Formula & Symmetry & Method & Volume [A^3/atom] & experimental value \\
\hline
NbErS$_{4}$ & I-4m2, tetragonal & GGA-PBE & 24.9 & - \\
GeSe & F-43m & rev-vdW-DF2 & 31.3 & GeSe (Pnma): volume = 22.91 Å³/atom (diffraction) \\